Task: estimate the DFT-PBEsol result for KTaO3 (Pm-3m) (+1.2% biaxial strain in the (001) plane).
Answer: volume 13.0 Å³/atom
When unstrained KTaO3 (Pm-3m) is measured, the volume is 12.69 Å³/atom (298 K, diffraction).

Task: estimate the DFT-PBEsol result for AlB2-type NbB2 (at p = 6 GPa).
Answer: density of states within about 0.2 eV of the Fermi level 0.330 states/eV per atom, mean Fermi velocity 8.424 10⁵ m/s, Drude plasma energy (mean over directions) 8.660 eV, Drude plasma energy (in the basal plane) 8.494 eV, Drude plasma energy (along c) 8.984 eV and resistivity times mean free path, ρλ (mean over directions) 5.960 10⁻¹⁶ Ω m²

Q: What does PET-MAD-S 1.6 (machine-learned potential) give for layered LiCoO2 (R-3m)?
A: The mean lattice thermal conductivity at 300 K is 24.26 W/(m K), the lattice thermal conductivity across the c axis at 300 K is 32.87 W/(m K), the lattice thermal conductivity along the c axis at 300 K is 7.041 W/(m K) and the mean lattice thermal conductivity at 300 K with a single isotope of each element is 24.71 W/(m K).
Experimentally, it has a thermal conductivity of 4 W/(m K) (polycrystal, 280 K, steady-state).

Task: estimate the HSE06@PBE result for hexagonal La2O2S.
Answer: theoretical smallest direct gap 4.782 eV